{"compound": "ordered Sc0.6In0.4N", "space_group": "R-3m", "system": "+1.5% biaxial strain in the (0001) plane, other dimensions held", "method": "PBE+rVV10L", "theoretical VBM–CBM gap [eV]": 1.3}
{"compound": "Ni6InAs", "space_group": "P4/mmm", "system": "+1.2% biaxial strain in the (100) plane", "method": "DFT-PBEsol", "lattice parameter c [Å]": 7.285, "crystallographic density Dx [g/cc]": 9.489, "nearest-neighbor distance averaged over all atoms [Å]": 2.490, "minimum first-shell coordination distance d_min of In [Å]": 2.552, "maximum first-shell bond length around indium [Å]": 2.650, "strain component in the direction normal to (100) [%]": -1.484}
{"compound": "Ga4SeS3", "space_group": "P3m1", "method": "PBE+D3(BJ)", "atomic volume [Å³ per atom]": 22}
{"compound": "Cd2Sc2InGaO8", "space_group": "C2/m", "method": "SCAN", "theoretical lowest direct bandgap [eV]": 2.310}
{"compound": "ordered Zr0.5Ti0.5O2", "space_group": "F-43m", "system": "on the lattice of GeTiO4", "measured": "unstrained Zr0.5Ti0.5O2 (alloy, Pbcn): band gap = 3.65 eV (diffuse reflectance at room temperature)", "method": "r2SCAN0", "theoretical VBM–CBM gap [eV]": 7.6}
{"compound": "LiHNb2O6", "space_group": "R3", "system": "at 1.5 GPa", "method": "DFT-PBE", "reciprocal of the direction-averaged inverse hole effective mass [m0]": 1.723}
{"compound": "KFe2F6", "space_group": "C2/c", "method": "DFT-r2SCAN", "net magnetization [μB/atom]": 0.0}
{"compound": "RhCu2", "space_group": "P-3m1", "method": "DFT-r2SCAN", "near-Fermi-level density of states (DOS, window half-width ≈ 0.2 eV) [states/eV per atom]": 0.787}
{"compound": "MoTe2", "system": "free-standing 2D crystal, +6% biaxial strain in its plane", "method": "DFT-PBE", "energy difference ΔE with respect to the unstrained lattice [meV/atom]": 74.64, "mean normal membrane stress (tension positive) [N/m]": 4.887}
{"compound": "fluorite-type CoSi2", "space_group": "Fm-3m", "system": "-0.5% uniaxial strain along [111]", "measured": "unstrained CoSi2 (Fm-3m): volume = 12.87 Å³/atom (diffraction)", "method": "GFN1-xTB (tight binding)", "atomic volume [Å³ per atom]": 14}
{"compound": "HfSnO4", "space_group": "P-4m2", "system": "at 20 GPa", "method": "HSE06@PBE", "theoretical lowest direct bandgap [eV]": 4.045}
{"compound": "stishovite (SiO2)", "space_group": "P42/mnm", "system": "at 5 GPa", "measured": "SiO2 (stishovite, P42/mnm) at ambient pressure: C44 = 258 GPa (Brillouin scattering)", "method": "rigid-ion Morse (force field)", "c44 [GPa]": 142.6}